DFT results

rSCAN run on ordered Sn0.75Ge0.25O2 (P2, monoclinic) finished: mean atomic volume = 11.1 Å^3/atom
PET-OMat-S (machine-learned potential) run on cubic SZO finished: mean atomic volume = 14.5 Å^3/atom; vs experiment: SrZrO3 (Pnma): volume 13.79 Å³/atom (diffraction)
HSE06@PBE run on ordered Sn0.25Si0.75C (P-43m, cubic), 12 GPa finished: computed band gap = 2.59 eV
PET-OMAD-S (machine-learned potential) run on Ge2HfSi2Ti3 (Pm, monoclinic) finished: bulk elastic modulus = 137 GPa
PBEsol run on Co4Fe5Ni (R-3m, rhombohedral) finished: largest on-site spin moment = 2.685 μ_B
LDA run on Co2Cu (I4/mcm) (remark: doubtful: it includes the strain energy of another functional's geometry) finished: formation energy per atom = 0.48 eV/atom
PBE+U run on Eu2Na4P4Sn (Cc, monoclinic) finished: formation energy per atom = -0.63 eV/atom
PET-OMAD-S (machine-learned potential) run on NbSi4Ti3 (Pmmm, orthorhombic) finished: lowest optical phonon frequency at Γ (imaginary shown as negative) = -34.64 cm-1
LDA run on α-cristobalite germania (P41212, tetragonal), -1.6% (001) biaxial strain finished: strain energy = 0.642 meV/atom, mean in-plane stress σ∥ (positive = tensile) = -0.451 GPa
r2SCAN run on AuMnSi (F-43m) (remark: without LO-TO splitting) finished: highest optical phonon frequency at Γ = 225 cm-1
PBEsol run on rock-salt scandium mononitride, -1.5% (001) biaxial strain finished: strain energy = 8.322 meV/atom, mean in-plane stress σ∥ (positive = tensile) = -7.991 GPa
MACE-MPA-0 (machine-learned potential) run on O9Sr3Ti2Zr (P4/mmm, tetragonal) finished: mean atomic volume = 13.2 Å^3/atom
PBE+D3(BJ) run on ordered W0.75Mo0.25Se2 (Pm, monoclinic) finished: formation energy per atom = -0.48 eV/atom
PBE run on lithium scandate (P63/mmc, hexagonal) finished: lowest optical phonon frequency at Γ (imaginary shown as negative) = -108.8 cm-1
PBE run on SeTeV, sheet finished: electron affinity = 5.05 eV
r2SCAN+D3(BJ)-ATM run on CdMg5O6 (Cm, monoclinic) finished: computed lowest direct band-gap energy E_dir = 2.923 eV